Calculated properties

With DFT (PBEsol), we obtain for Li4GeS4 (space group Pnma) a ΔEf of -1.08 eV atom⁻¹.
With PBE+D3, we obtain for chalcocyanite (CuSO4) a ΔEf of -1.05 eV atom⁻¹. Experimentally, CuSO4 (Pnma) has a formation enthalpy of -771.4 kJ/mol (chalcocyanite, 298.15 K).
With LAK, we obtain for antiperovskite Ni3MgC a longitudinal sound speed of 6.44 km s⁻¹, a transverse speed of sound of 3.31 km s⁻¹ and a Debye temperature (ΘD) of 487 K. Experiment gives it a Debye temperature of 280 K (polycrystal, calorimetric, relaxation calorimetry).
Calculations on cubic PbCsCl3 with rVV10 yield a rigidity modulus μ of the isotropic aggregate of 9.84 GPa, a polycrystalline Young's modulus E of 26.2 GPa, an isotropic Poisson ratio ν of 0.329, a C11 of 59.8 GPa, a C12 of 8.3 GPa and a C13 of 8.3 GPa. Measurements on it find a shear modulus of 5.67 GPa (cubic perovskite, 323 K, Hill average of single-crystal constants, pulse ultrasonic elastic constants) and a Poisson's ratio of 0.373 (cubic perovskite, 323 K, Hill average of single-crystal constants, pulse ultrasonic elastic constants).
With optB86b-vdW, we obtain for Ce3Pd3Bi4 (space group I-43d) a Ce spin moment of 0.00 μ_B.
With evGW0, we obtain for monoclinic ZnAs2 (on the r2SCAN structure) a calculated minimum direct band gap of 1.07 eV. In experiments on ZnAs2 (P21/c), the band gap is 1.05 eV (a direct gap, at an unstated temperature, from exciton absorption spectra).
With PBE0, we obtain for C15 V2Ta an average volume per atom of 14.8 Å^3/atom. When V2Ta (Fd-3m) is measured, the volume is 15.29 Å³/atom (diffraction).
With BLYP, we obtain for rock-salt TiN (space group Fm-3m) a ΔEf of -1.65 eV atom⁻¹. As measured, it has a formation enthalpy of -336 kJ/mol (NaCl type, 298 K).